Simulation summary

DFT (r2SCAN) predicts that RhIrAl2 (P4/mmm) has an elastic stiffness coefficient c<sub>13</sub> of 175.8 GPa, an elastic stiffness coefficient c<sub>33</sub> of 342.9 GPa, an elastic stiffness coefficient c<sub>44</sub> of 132.0 GPa, a Poisson's ratio (Voigt–Reuss–Hill average) of 0.291, a polycrystalline longitudinal sound velocity of 5.930 km/s and a S-wave velocity of the polycrystalline material of 3.220 km/s.

When B2Mg (P6/mmm) is measured, the plasma energy is 6.3 eV (in the basal plane, 295 K, ellipsometry and reflectivity) and the plasma energy is 6.3 eV (roughly, along c, from the spectral weight below 1.7 eV, at room temperature, by ellipsometry and reflectivity, on a single crystal). DFT (PBEsol) gives AlB2-type B<sub>2</sub>Mg an elastic stiffness coefficient c<sub>13</sub> of 43.04 GPa, an elastic stiffness coefficient c<sub>33</sub> of 258.0 GPa, an orientationally averaged unscreened plasma frequency of 7.131 eV, a free-carrier plasma energy in the ab plane of 7.244 eV, a c-axis Drude plasma frequency of 6.902 eV and a ρ × λ (directional average) of 8.940 10⁻¹⁶ Ω m².

DFT (PBEsol) gives AgAlCuIr (P3m1) an elastic stiffness coefficient c<sub>13</sub> of 106.3 GPa, an elastic stiffness coefficient c<sub>33</sub> of 296.2 GPa, an elastic stiffness coefficient c<sub>44</sub> of 52.95 GPa, an orientationally averaged unscreened plasma frequency of 6.194 eV, a free-carrier plasma energy in the ab plane of 6.371 eV and a c-axis Drude plasma frequency of 5.825 eV.

DFT (PBEsol) gives ZrHfCN (P4/mmm) an elastic stiffness coefficient c<sub>13</sub> of 104.3 GPa, an elastic stiffness coefficient c<sub>33</sub> of 584.2 GPa, an elastic stiffness coefficient c<sub>44</sub> of 172.5 GPa, an orientationally averaged unscreened plasma frequency of 6.236 eV, a free-carrier plasma energy in the ab plane of 6.098 eV and a c-axis Drude plasma frequency of 6.501 eV.

DFT (PBEsol) gives InI (P63/mmc) (on the lattice of LaI) an elastic stiffness coefficient c<sub>13</sub> of 25.01 GPa, an elastic stiffness coefficient c<sub>33</sub> of 80.09 GPa, an elastic stiffness coefficient c<sub>44</sub> of 21.47 GPa, a Poisson's ratio (Voigt–Reuss–Hill average) of 0.306, a polycrystalline longitudinal sound velocity of 2.749 km/s and a S-wave velocity of the polycrystalline material of 1.452 km/s.

DFT (PBEsol) predicts that AlB2-type B<sub>2</sub>Lu has an elastic stiffness coefficient c<sub>13</sub> of 81.91 GPa, an elastic stiffness coefficient c<sub>33</sub> of 364.6 GPa, an elastic stiffness coefficient c<sub>44</sub> of 189.1 GPa, a Poisson's ratio (Voigt–Reuss–Hill average) of 0.129, a polycrystalline longitudinal sound velocity of 6.601 km/s and a S-wave velocity of the polycrystalline material of 4.307 km/s.

DFT (PBEsol) gives AgPS<sub>4</sub>Zn (I-4) an elastic stiffness coefficient c<sub>13</sub> of 37.22 GPa, an elastic stiffness coefficient c<sub>33</sub> of 60.68 GPa, an elastic stiffness coefficient c<sub>44</sub> of 24.11 GPa, a Poisson's ratio (Voigt–Reuss–Hill average) of 0.310, a polycrystalline longitudinal sound velocity of 4.175 km/s and a S-wave velocity of the polycrystalline material of 2.189 km/s.

DFT (r2SCAN) gives CHf<sub>2</sub>O (P-3m1) an elastic stiffness coefficient c<sub>13</sub> of 109.0 GPa, an elastic stiffness coefficient c<sub>33</sub> of 408.5 GPa, an elastic stiffness coefficient c<sub>44</sub> of 87.43 GPa, an orientationally averaged unscreened plasma frequency of 3.025 eV, a free-carrier plasma energy in the ab plane of 2.717 eV and a c-axis Drude plasma frequency of 3.562 eV.

DFT (PBEsol) gives AlB2-type VB2 (P6/mmm) an elastic stiffness coefficient c<sub>13</sub> of 135.2 GPa, an elastic stiffness coefficient c<sub>33</sub> of 512.5 GPa, an elastic stiffness coefficient c<sub>44</sub> of 243.5 GPa, an orientationally averaged unscreened plasma frequency of 6.172 eV, a free-carrier plasma energy in the ab plane of 5.881 eV and a c-axis Drude plasma frequency of 6.716 eV.

DFT (PBEsol) predicts that Cd<sub>2</sub>SeTe<sub>2</sub>Zn (I-4m2) has an elastic stiffness coefficient c<sub>13</sub> of 40.72 GPa, an elastic stiffness coefficient c<sub>33</sub> of 62.67 GPa, an elastic stiffness coefficient c<sub>44</sub> of 23.48 GPa, a Poisson's ratio (Voigt–Reuss–Hill average) of 0.339, a polycrystalline longitudinal sound velocity of 3.507 km/s and a S-wave velocity of the polycrystalline material of 1.730 km/s.

As measured, unstrained AlN (P63mc) has a Poisson's ratio of 0.237 (isotropic average of measured elastic constants). As measured, unstrained AlN (wurtzite, P63mc) has a C13 of 99 GPa (298 K), a C33 of 387.6 GPa and a C44 of 125 GPa (298 K). DFT (PBEsol) gives wurtzite AlN (-2% biaxial strain in the (0001) plane) an elastic stiffness coefficient c<sub>13</sub> of 114.4 GPa, an elastic stiffness coefficient c<sub>33</sub> of 414.8 GPa, an elastic stiffness coefficient c<sub>44</sub> of 103.5 GPa, an energy difference ΔE with respect to the unstrained lattice of 12.55 meV atom⁻¹, a mean in-plane stress σ<sub>∥</sub> (positive = tensile) of -9.862 GPa and a Poisson's ratio (Voigt–Reuss–Hill average) of 0.272.

DFT (PBEsol) predicts that Mg2ZnO3 (I4/mmm) (+1.5% biaxial strain in the (001) plane) has an elastic stiffness coefficient c<sub>13</sub> of 110.8 GPa, an elastic stiffness coefficient c<sub>33</sub> of 302.7 GPa, an elastic stiffness coefficient c<sub>44</sub> of 121.4 GPa, an energy difference ΔE with respect to the unstrained lattice of 3.330 meV atom⁻¹, a mean in-plane stress σ<sub>∥</sub> (positive = tensile) of 4.101 GPa and a Poisson's ratio (Voigt–Reuss–Hill average) of 0.237.